Calculated properties

Within r²SCAN+rVV10, calcium telluride (space group P6$_{3}$/mmc) is found to have a volume of 32.3 Å³/atom. Measurements on CaTe (Fm-3m) find a volume of 31.93 Å³/atom (diffraction).
Y$_{3}$As$_{5}$O$_{12}$ (space group R3) was studied in DFT-HSE06, where its volume equals 14.8 Å³/atom.